Calculated properties

Task: estimate the r²SCAN+rVV10 result for Th3Pd5-type Er₃Si₅.
Answer: bulk modulus 89 GPa

Task: estimate the r2SCAN result for Zr2TiCu3 (P63/mmc).
Answer: bulk modulus 126 GPa

Q: What does r2SCAN give for LiNbO3-type ZnTiO3 (R3c)?
A: The bulk modulus is 195 GPa.

Q: What does r²SCAN+U give for Cs₄BiFeO₆ (Pmmn)?
A: The bulk modulus is 45 GPa.

Task: estimate the r2SCAN result for AgTaO₃ (silver tantalate) (R3̄c).
Answer: bulk modulus 182 GPa

Q: What does r²SCAN+rVV10 give for MgInN₂ (I4̄2d)?
A: The bulk modulus is 112 GPa.

Q: What does r2SCAN give for WMn2P12 (C2/c)?
A: The bulk modulus is 155 GPa.

Q: What does r2SCAN give for scheelite-type yttrium arsenate?
A: The bulk modulus is 159 GPa.
In the lab, YAsO4 (I41/a) shows a bulk modulus of 149 GPa (powder, 295 K, synchrotron XRD in a diamond-anvil cell).